compound & symmetry & system & experiment & method & remark & highest-frequency Γ mode without LO–TO splitting [cm-1] \\
\hline
HfTaN2 & P-6m2, #187 & - & - & r2SCAN & without LO-TO splitting & 655 \\
Mo2RuCu & P4mm, #99 & - & - & PET-OMAD-S (machine-learned potential) & without LO-TO splitting & 223 \\
MgO & Fm-3m & at 1.5 GPa & MgO (rocksalt, Fm-3m) at ambient pressure: highest zone-centre phonon = 396.5 cm⁻¹ (single crystal, 295 K, infrared reflectance) & PBEsol & without LO-TO splitting & 395 \\
NaRhO2 & R-3m & - & - & PBEsol & without LO-TO splitting & 570 \\
TiRuPtSi2 & I-4m2, #119 & - & - & PBEsol & without LO-TO splitting & 583 \\
CaSn2Sb2 & P-3m1, #164 & - & - & PET-OMAD-S (machine-learned potential) & without LO-TO splitting & 116 \\
delafossite ScCuO2 & R-3m, #166 & +3% biaxial strain in the (10-10) plane & - & PBEsol & without LO-TO splitting & 638 \\
D022 NbAl3 & I4/mmm & - & - & PBEsol & without LO-TO splitting & 360 \\
GaAs & - & -1.2% uniaxial strain along [110] & unstrained GaAs (F-43m): highest zone-centre phonon = 269 cm⁻¹ (far-infrared ellipsometry) & PBEsol & without LO-TO splitting & 271 \\
TaSiC2 & P3m1, #156 & - & - & PBEsol & without LO-TO splitting & 727 \\
PdAg2Sn & Fm-3m & - & - & PBEsol & without LO-TO splitting & 157 \\
α-Mg3Sb2 & - & - & - & PBEsol & without LO-TO splitting & 246 \\
fluorite-type CoSi2 & - & +2% uniaxial strain along [110] & - & GFN1-xTB (tight binding) & without LO-TO splitting & 338 \\
rocksalt ZrC & Fm-3m, #225 & - & zone-centre TO phonon = 13 THz (zone-centre optical mode, TO and LO not distinguished) & PBEsol & without LO-TO splitting & 442 \\
ordered Hf0.5Ti0.5B & P4/mmm, #123 & - & - & PET-OMat-S (machine-learned potential) & without LO-TO splitting & 613 \\
AuAgIn & F-43m, #216 & - & - & PBEsol & without LO-TO splitting & 142 \\